First-principles data

MnRhCl6 [C2], spins 120° spiral
functional: DFT-LDA
calculated bandgap energy: 0.0 eV

In2PdAu3Sn3 [P3m1]
functional: hybrid DFT (HSE06)
enthalpy of formation: -0.2 eV per atom

CsCl-type RhIn [Pm-3m], +1% uniaxial strain along [111]
functional: DFT (PBEsol)
average volume per atom: 16 Å^3/atom
experimental value: unstrained RhIn (Pm-3m): volume = 16.32 Å³/atom (diffraction)

YSeH [P-6m2]
functional: hybrid DFT (HSE06)
density ρ: 5.683 g/cm3
mean nearest-neighbor separation: 2.454 Å
a: 3.825 Å
c lattice constant: 3.895 Å
mean distance between the yttrium site and the 3 closest atoms: 2.208 Å
experimental value: a = 3.833 Å

CMn2 [P-3m1]
functional: DFT (r2SCAN)
DOS near E_F (about ±0.2 eV): 0.605 states/eV per atom
average v_F: 3.568 10⁵ m/s
spin polarisation of the electronic states near the Fermi level: -29.95 %
polycrystalline shear modulus in the Voigt-Reuss-Hill approximation: 84.95 GPa
Hill Young's modulus E_H: 204.3 GPa
elastic tensor component C11: 277.1 GPa

Ta2PtNiCu2Al2 [P-4m2]
functional: rVV10
average volume per atom: 15 Å^3/atom

TeAsCl [P3m1]
functional: DD-r²SCANH
calculated minimum vertical band gap: 1.776 eV

Zn3PrBi2 [P-3m1]
functional: MACE-MPA-0 (machine-learned potential)
bulk modulus: 50 GPa

C8H18N2Te4 [C2/m]
functional: optB88-vdW
conduction-band effective mass: 1.24 m_e

Mg2CuO2Cl2 [I4/mmm]
functional: DFT (r2SCAN)
enthalpy of formation: -1.6 eV per atom

MgVO2 [C2/m]
functional: Hartree-Fock
largest single-site spin moment (m_max): 2.753 Bohr magnetons

GeSb2Te4 [R3m]
functional: rev-vdW-DF2
average volume per atom: 32 Å^3/atom

cerium mononitride [Fm-3m], -0.5% equibiaxial strain in (111)
functional: MACE-MPA-0 (machine-learned potential)
total energy per atom referenced to zero strain: 0.685 meV atom⁻¹
mean in-plane stress σ_∥ (positive = tensile): -1.370 GPa

AuVO2 [R-3m], external pressure of 15 GPa
functional: DFT (PBEsol)
DOS near E_F (about ±0.2 eV): 0.623 states/eV per atom
average v_F: 3.243 10⁵ m/s

anorpiment (arsenic(III) sulfide) [P-1]
functional: DFT (r2SCAN)
hole effective mass (harmonic mean over directions): 1.330 m_e
median optical transition energy: 5.373 eV

RbLiGeF6 [P312], biaxially strained by +3% in the (11-20) plane, cell otherwise fixed
functional: rSCAN
calculated bandgap energy: 7.0 eV

Ru3CoAl4 [I4/mmm], biaxially strained by +1.5% in the (110) plane, cell otherwise fixed
functional: DFT-LDA
calculated bandgap energy: 0.0 eV

Sr3Ir7Cu2 [R-3m], external pressure of 2.5 GPa
functional: DFT (PBEsol)
remark: doubtful
DOS near E_F (about ±0.4 eV): 0.965 states/eV per atom

Fe3Al2Ga [P-3m1]
functional: DFT (r2SCAN)
remark: doubtful; without LO-TO splitting
highest-frequency Γ mode without LO–TO splitting: 338 1/cm

TeO2H2 [P4/mmm], in the TeO2F2 lattice
functional: HSE06+D3(BJ)
calculated minimum vertical band gap: 3.230 eV
median optical transition energy: 11.01 eV

Cu3Pt2Ni [P3m1]
functional: OFR2
DOS near E_F (about ±0.2 eV): 0.824 states/eV per atom
spin polarisation of the electronic states near the Fermi level: -49.37 %
largest single-site spin moment (m_max): 0.561 Bohr magnetons

Sc5Ni4Ga [P4/mmm]
functional: DFT (PBEsol)
enthalpy of formation: -0.5 eV per atom

ZrCoZn5 [P4/mmm]
functional: MACE-MPA-0 (machine-learned potential)
minimum optical phonon frequency ω_min at the Γ point (imaginary modes negative): 74.90 1/cm

SrRhHgGa2 [P4/mmm]
functional: DFT (PBEsol)
DOS near E_F (about ±0.2 eV): 0.548 states/eV per atom
polycrystalline shear modulus in the Voigt-Reuss-Hill approximation: 20.72 GPa
Hill Young's modulus E_H: 56.83 GPa
elastic tensor component C11: 199.0 GPa
elastic tensor component C12: 18.51 GPa
elastic tensor component C13: 11.15 GPa